{"formula": "Au2PdPt", "sg": "No. 10", "case": "ε_[100] = -0.75%, uniaxial", "xc": "DFT (PBEsol)", "a-axis length [Å]": 4.840, "lattice parameter b [Å]": 2.826, "cell length c [Å]": 13.84, "ρ_calc [g/cm3]": 18.30, "mean nearest-neighbour distance [Å]": 2.801, "min. Pd–1NN distance [Å]": 2.800}
{"formula": "AlGaO3", "sg": "No. 8", "xc": "DFT (PBE)", "a-axis length [Å]": 12.22, "lattice parameter b [Å]": 3.011, "cell length c [Å]": 5.772, "ρ_calc [g/cm3]": 4.657, "mean nearest-neighbour distance [Å]": 1.842, "β (conventional cell) [°]": 103.8}
{"formula": "FeKSe2", "sg": "No. 15", "case": "(001)-plane biaxial strain: +1%", "xc": "r2SCAN meta-GGA", "a-axis length [Å]": 7.437, "lattice parameter b [Å]": 11.90, "cell length c [Å]": 5.653, "ρ_calc [g/cm3]": 3.671, "mean nearest-neighbour distance [Å]": 2.623, "min. Se–1NN distance [Å]": 2.359}
{"formula": "CaIr6Si4Zr", "sg": "No. 191", "xc": "DFT (PBE)", "a-axis length [Å]": 5.500, "cell length c [Å]": 7.415, "ρ_calc [g/cm3]": 11.94, "mean nearest-neighbour distance [Å]": 2.551}
{"formula": "BiIW", "sg": "No. 187", "xc": "rev-vdW-DF2", "a-axis length [Å]": 3.394, "cell length c [Å]": 15.32, "ρ_calc [g/cm3]": 11.29, "mean nearest-neighbour distance [Å]": 2.866, "min. W–1NN distance [Å]": 2.831, "largest W–ligand distance in the first coordination shell [Å]": 2.901}
{"formula": "CoFeNiPt", "sg": "No. 47", "xc": "DFT (PBEsol)", "a-axis length [Å]": 3.587, "lattice parameter b [Å]": 3.609, "cell length c [Å]": 3.682, "ρ_calc [g/cm3]": 12.84, "mean nearest-neighbour distance [Å]": 2.544}
{"formula": "FeMoPSb", "sg": "No. 6", "xc": "DFT (PBE)", "a-axis length [Å]": 6.062, "lattice parameter b [Å]": 3.313, "cell length c [Å]": 6.268, "ρ_calc [g/cm3]": 8.036, "mean nearest-neighbour distance [Å]": 2.418, "β (conventional cell) [°]": 90.14}
{"formula": "MgO3Zn2", "sg": "No. 36", "xc": "DFT (PBEsol)", "a-axis length [Å]": 3.262, "lattice parameter b [Å]": 16.84, "cell length c [Å]": 5.182, "ρ_calc [g/cm3]": 4.740, "mean nearest-neighbour distance [Å]": 1.969, "min. Zn–1NN distance [Å]": 1.972}
{"formula": "NaTl-type AlLi", "xc": "DFT (PBEsol)", "a-axis length [Å]": 6.321, "ρ_calc [g/cm3]": 1.785, "mean nearest-neighbour distance [Å]": 2.737, "observed": "a = 6.376 Å, density 1.725 g/cm³ (δ, cubic)"}
{"formula": "ordered Sn0.3125Ge0.6875", "sg": "No. 25", "case": "(010)-plane biaxial strain: +0.75%", "xc": "DFT (PBEsol)", "a-axis length [Å]": 4.239, "lattice parameter b [Å]": 16.77, "cell length c [Å]": 5.998, "ρ_calc [g/cm3]": 5.421, "mean nearest-neighbour distance [Å]": 2.523, "min. Sn–1NN distance [Å]": 2.636}
{"formula": "delta-MoN", "sg": "No. 186", "case": "(0001)-plane biaxial strain: +1%", "xc": "DFT-LDA", "a-axis length [Å]": 5.717, "cell length c [Å]": 5.563, "ρ_calc [g/cm3]": 9.277, "mean nearest-neighbour distance [Å]": 2.128, "min. Mo–1NN distance [Å]": 2.115, "largest Mo–ligand distance in the first coordination shell [Å]": 2.199, "observed": "unstrained MoN (hexagonal): density 9.18 g/cm³ (theoretical density); unstrained MoN (hexagonal, N superlattice, P63mc): a = 5.725, c = 5.608 Å"}
{"formula": "Bi2MgPb", "sg": "No. 123", "case": "(001)-plane biaxial strain: -2.4%", "xc": "DFT (PBEsol)", "a-axis length [Å]": 3.927, "cell length c [Å]": 7.166, "ρ_calc [g/cm3]": 9.761, "mean nearest-neighbour distance [Å]": 3.263, "min. Pb–1NN distance [Å]": 3.396, "largest Pb–ligand distance in the first coordination shell [Å]": 3.583}
{"formula": "BiGe2SbSe4Te", "sg": "No. 8", "case": "(100)-plane biaxial strain: -2.4%", "xc": "DFT (PBE)", "a-axis length [Å]": 13.42, "lattice parameter b [Å]": 5.713, "cell length c [Å]": 9.173, "ρ_calc [g/cm3]": 5.934, "mean nearest-neighbour distance [Å]": 2.668, "min. Ge–1NN distance [Å]": 2.552}
{"formula": "MoReS2Te2", "sg": "No. 44", "case": "(001)-plane biaxial strain: -1%", "xc": "DFT (PBEsol)", "a-axis length [Å]": 6.882, "lattice parameter b [Å]": 7.159, "cell length c [Å]": 10.29, "ρ_calc [g/cm3]": 7.883, "mean nearest-neighbour distance [Å]": 2.480, "min. Mo–1NN distance [Å]": 2.337}
{"formula": "MnP2V", "sg": "No. 164", "xc": "DFT (PBE)", "a-axis length [Å]": 3.204, "cell length c [Å]": 5.913, "ρ_calc [g/cm3]": 5.303, "mean nearest-neighbour distance [Å]": 2.348}
{"formula": "Hf2O8TiV", "sg": "No. 6", "xc": "DFT (PBEsol)", "a-axis length [Å]": 6.176, "lattice parameter b [Å]": 3.841, "cell length c [Å]": 9.240, "ρ_calc [g/cm3]": 4.426, "mean nearest-neighbour distance [Å]": 1.867, "β (conventional cell) [°]": 92.17}
{"formula": "Zn5Se2Te3", "sg": "R3m", "case": "-2.4% biaxial strain in the (0001) plane", "xc": "DFT (PBEsol)", "a-axis length [Å]": 4.077, "cell length c [Å]": 51.83, "ρ_calc [g/cm3]": 5.793, "mean nearest-neighbour distance [Å]": 2.505, "min. Te–1NN distance [Å]": 2.563, "largest Te–ligand distance in the first coordination shell [Å]": 2.622}
{"formula": "Ge4Si3C", "sg": "Cm", "case": "-1.2% biaxial strain in the (001) plane", "xc": "r2SCAN meta-GGA", "a-axis length [Å]": 13.66, "lattice parameter b [Å]": 3.712, "cell length c [Å]": 6.477, "ρ_calc [g/cm3]": 4.371, "mean nearest-neighbour distance [Å]": 2.170, "min. Si–1NN distance [Å]": 1.947}
{"formula": "ordered Zr9NiGe1.5Si0.5", "sg": "No. 47", "xc": "DFT (PBE)", "a-axis length [Å]": 5.436, "lattice parameter b [Å]": 5.454, "cell length c [Å]": 16.28}
{"formula": "GeN4Sn2", "sg": "No. 11", "xc": "DFT (PBEsol)", "a-axis length [Å]": 8.523, "lattice parameter b [Å]": 3.309, "cell length c [Å]": 8.610, "ρ_calc [g/cm3]": 5.727, "mean nearest-neighbour distance [Å]": 1.923, "β (conventional cell) [°]": 119.1}
{"formula": "N6Nb4TaZr", "sg": "No. 12", "case": "(100)-plane biaxial strain: +1%", "xc": "r2SCAN meta-GGA", "a-axis length [Å]": 16.16, "lattice parameter b [Å]": 3.163, "cell length c [Å]": 5.490, "ρ_calc [g/cm3]": 9.082, "mean nearest-neighbour distance [Å]": 2.203, "min. Zr–1NN distance [Å]": 2.180}
{"formula": "C2GdOs2", "sg": "No. 70", "xc": "PBE+U", "a-axis length [Å]": 6.336, "lattice parameter b [Å]": 9.207, "cell length c [Å]": 9.689}
{"formula": "C2HfN3V4", "sg": "No. 160", "case": "at 8 GPa", "xc": "DFT (PBEsol)", "a-axis length [Å]": 2.944, "cell length c [Å]": 35.95, "ρ_calc [g/cm3]": 8.277, "mean nearest-neighbour distance [Å]": 2.053}
{"formula": "CoF9Mn2Rb3", "sg": "No. 194", "xc": "PBE+U", "a-axis length [Å]": 6.103, "cell length c [Å]": 14.98}